{"compound": "InNaCs2I4", "space_group": "P2/m, no. 10", "method": "HSE06", "calculated electronic band gap [eV]": 3.42}
{"compound": "LiRu2W", "space_group": "Fm-3m, no. 225", "system": "on the lattice of WRu2Zn", "method": "r²SCAN", "DOS near E_F (about ±0.2 eV) [states/eV per atom]": 0.716, "mean magnitude of the group velocity on the Fermi surface [10⁵ m/s]": 4.172, "Drude ħω_p (rms average over x, y and z) [eV]": 5.090, "direction-averaged ρλ [10⁻¹⁶ Ω m²]": 8.915}
{"compound": "SnZrBa2O6", "space_group": "Fm-3m, no. 225", "method": "r²SCAN", "calculated lowest direct bandgap [eV]": 4.837, "experiment": "BaZr0.5Sn0.5O3 (alloy, Pm-3m): band gap 4.2 eV (UV-vis diffuse reflectance at room temperature)"}
{"compound": "LaAuAlSi2", "space_group": "I4mm", "method": "r²SCAN", "mass per unit volume [g/cm3]": 7.003, "average nearest-neighbor distance [Å]": 2.681, "lattice parameter a [Å]": 4.482, "cell length c [Å]": 9.893, "mean Au-site bond distance (CN = 5) [Å]": 2.534}
{"compound": "ZrHfWO6", "space_group": "P312, no. 149", "method": "PBEsol", "remark": "doubtful: the cells may be in different spin or electronic states, so their differences needn't come from the stated change", "average nearest-neighbor distance [Å]": 2.024}
{"compound": "SeOF2", "space_group": "P21/m, no. 11", "system": "at 1 GPa", "method": "sX-LDA", "calculated lowest direct bandgap [eV]": 5.405}
{"compound": "ScPd2Zn3", "space_group": "P6/mmm", "method": "PET-MAD-S 1.6 (machine-learned potential)", "Voigt–Reuss–Hill shear modulus [GPa]": 45.89, "VRH Young's modulus [GPa]": 120.5, "elastic constant C11 [GPa]": 156.0, "elastic constant C12 [GPa]": 73.79, "elastic constant C13 [GPa]": 76.38, "elastic constant C33 [GPa]": 211.9}
{"compound": "Ag3PdLa4", "space_group": "P4/mmm, no. 123", "method": "AM05", "DOS near E_F (about ±0.2 eV) [states/eV per atom]": 1.105}
{"compound": "Al5P4Sb", "space_group": "R3m, no. 160", "method": "PET-MAD-S 1.6 (machine-learned potential)", "enthalpy of formation [eV per atom]": -0.59}
{"compound": "ZnKSH", "space_group": "R-3m, no. 166", "method": "optB88-vdW", "electron band mass [m0]": 0.25}
{"compound": "MoW2Ta", "space_group": "Immm, no. 71", "method": "r2SCAN+D3(BJ)-ATM+SOC", "DOS near E_F (about ±0.2 eV) [states/eV per atom]": 0.363, "mean magnitude of the group velocity on the Fermi surface [10⁵ m/s]": 7.538}
{"compound": "AlGaB2N4", "space_group": "R3m, no. 160", "method": "M11-L", "electron band mass [m0]": 0.46}
{"compound": "BiAl2SbTe4", "space_group": "P2/m, no. 10", "system": "at 2 GPa", "method": "LDA", "atomic volume [Å³/atom]": 25.9}
{"compound": "NaBO2", "space_group": "I-42d, no. 122", "system": "on the lattice of AgBO2", "method": "HSE06", "calculated electronic band gap [eV]": 7.32}
{"compound": "Sc3YO8", "space_group": "Cm, no. 8", "system": "+0.8% biaxial strain in the (010) plane", "method": "r²SCAN", "remark": "without LO-TO splitting", "highest optical phonon frequency at Γ [cm^-1]": 946}
{"compound": "LaYCN2O2", "space_group": "P3m1", "system": "at 20 GPa", "method": "r²SCAN", "atomic volume [Å³/atom]": 13.4}
{"compound": "Ni2LiP2", "space_group": "Fmmm, no. 69", "method": "PBEsol", "DOS near E_F (about ±0.4 eV) [states/eV per atom]": 0.500}
{"compound": "Sc2AuAg3", "space_group": "P4mm", "method": "r2SCAN+rVV10", "enthalpy of formation [eV per atom]": -0.47}
{"compound": "Ga2AlPAs2", "space_group": "P3m1", "method": "GFN1-xTB (tight binding)", "atomic volume [Å³/atom]": 22.8}
{"compound": "Al4InAs3Sb2", "space_group": "Imm2, no. 44", "method": "PBEsol", "bulk modulus B_0 [GPa]": 61}
{"compound": "SnBiTlHgBr4", "space_group": "Cm, no. 8", "method": "r²SCAN", "lowest optical phonon frequency at Γ (imaginary shown as negative) [cm^-1]": -66.96}
{"compound": "TiPtCu2", "space_group": "Cmcm", "method": "SevenNet-0 (machine-learned potential)", "enthalpy of formation [eV per atom]": -0.48}
{"compound": "CoTaO3", "space_group": "R-3", "method": "SCAN+rVV10", "magnetization M [μB/atom]": 0.40}
{"compound": "AlScN2", "space_group": "P-4m2, no. 115", "system": "at 3 GPa", "method": "PBEsol", "remark": "without LO-TO splitting", "highest optical phonon frequency at Γ [cm^-1]": 667}
{"compound": "Ti2Nb2GeSi", "space_group": "P4mm, no. 99", "method": "BEEF-vdW", "lowest optical phonon frequency at Γ (imaginary shown as negative) [cm^-1]": 105.8}
{"compound": "PbCd5S6", "space_group": "R3", "system": "on the lattice of PbCd5Se6", "method": "M05-2X", "calculated lowest direct bandgap [eV]": 4.402}
{"compound": "AgSO4", "space_group": "I-4, no. 82", "method": "r2SCAN+D4", "enthalpy of formation [eV per atom]": -1.02}
{"compound": "Ti3ZrN2", "space_group": "Imma, no. 74", "method": "r²SCAN", "atomic volume [Å³/atom]": 13.3}
{"compound": "HfZnO3", "space_group": "R-3, no. 148", "method": "r²SCAN", "remark": "without LO-TO splitting", "highest optical phonon frequency at Γ [cm^-1]": 670}
{"compound": "W3S8O", "space_group": "Cmmm", "system": "at 6 GPa", "method": "MACE-MPA-0 (machine-learned potential)", "atomic volume [Å³/atom]": 23.3}
{"compound": "Sr2SSe", "space_group": "R-3m, no. 166", "method": "revPBE0", "calculated electronic band gap [eV]": 3.98}
{"compound": "GaCuNiLa", "space_group": "R3m, no. 160", "method": "HSE03", "elastic Debye temperature θ_D [K]": 265.5}